Calculated properties

MACE-MPA-0 (machine-learned potential) gives Cu7AuIn4 in P2/m (remark: without LO-TO splitting) a highest Γ-point phonon frequency of 189 cm^-1.
PET-MAD-S 1.6 (machine-learned potential) gives Al₂AsN in Cm an atomic volume of 15.8 A^3/atom.
PBE+D3(BJ) gives α-OSn in P4/nmm (biaxial ε_∥ = +3.6%, (001) plane) a lattice constant a of 3.976 Å, a unit-cell parameter c of 4.617 Å, a density of 6.130 g/cm3, a mean nearest-neighbor separation of 2.278 Å, a min. Sn–1NN distance of 2.278 Å and a maximum distance from Sn to its first-shell neighbors of 2.278 Å. Experiment gives unstrained OSn (litharge type (B10), P4/nmm) a = 3.796 Å. Experiment gives unstrained OSn (tetragonal, PbO (red) type, P4/nmm) a density of 6.4 g/cm³ (X-ray).
DFT-PBE gives galena (PbS) in Fm3̄m (biaxial ε_∥ = -0.75%, (001) plane) an E(ε) − E(0) of 1.548 meV atom⁻¹ and an average in-plane stress (σ_xx + σ_yy)/2 (tensile > 0) of -1.126 GPa.
LAK gives C₄Hf₃NZr₂ in R3m (remark: doubtful: it includes the strain energy of another functional's geometry) an E_form of -1.23 eV/atom.
PBE+D3(BJ) gives GeN₄OSeSi₃ in P1 (biaxial ε_∥ = +1.5%, (100) plane) a theoretical smallest direct gap of 3.632 eV.
PET-OMat-S (machine-learned potential) gives GaInO₃ in R3̄ ([11̄00] axis strained uniaxially by -0.8%) an atomic volume of 11.6 A^3/atom. In the lab, unstrained GaInO3 (P63/mmc) shows a volume of 11.42 Å³/atom (diffraction).
DFT (LDA) gives HfSnO4 in Cmmm (remark: without LO-TO splitting) a highest Γ-point phonon frequency of 781 cm^-1.
GFN1-xTB (tight binding) gives fluorite-type NiSi₂ (external pressure of 4.5 GPa) an atomic volume of 14.3 A^3/atom. When NiSi2 (Fm-3m) at ambient pressure is measured, the volume is 13.17 Å³/atom (diffraction).
DFT-PBE gives GeHf₅N₈ in I4̄ a theoretical band-gap energy of 1.82 eV.
hybrid DFT (HSE06) predicts that GeSi₇Sn₄ in Pm has a theoretical band-gap energy of 0.81 eV.
DFT-PBEsol predicts that ReRuV₂ in Fm3̄m (using the Ta₂ReRu cell parameters) (remark: doubtful) has a magnetic moment per atom of 0.00 Bohr magnetons per atom.
DFT-PBE predicts that fluorite-type F₂Mg has a wavenumber of the lowest-lying optical phonon at the Brillouin zone centre (negative if imaginary) of 234.3 cm^-1.
PET-OMAD-S (machine-learned potential) predicts that Cu has a VRH shear modulus G of 51.65 GPa, a Young's modulus (Voigt–Reuss–Hill average) of 139.2 GPa, a second-order elastic constant C11 of 185.3 GPa, a second-order elastic constant C12 of 135.5 GPa and a second-order elastic constant C44 of 83.77 GPa. Measurements on Cu (Fm-3m) find a shear modulus of 44 GPa (approximate value), a Young's modulus of 117 GPa (hard temper), a C11 of 168 GPa (single crystal, 300 K), a C12 of 122.1 GPa (single crystal, 298 K) and a C44 of 75.4 GPa (single crystal, 298 K, adiabatic).
PET-OMat-S (machine-learned potential) predicts that Ni2GaAs in Pmc21 (+3% shear strain between [010] and [001]) has an E(ε) − E(0) of 3.414 meV atom⁻¹ and a shear stress of 2.656 GPa.
DFT (r2SCAN) predicts that Li₃NbS₄ in P4̄3m has an electron effective mass of 1.89 m_e.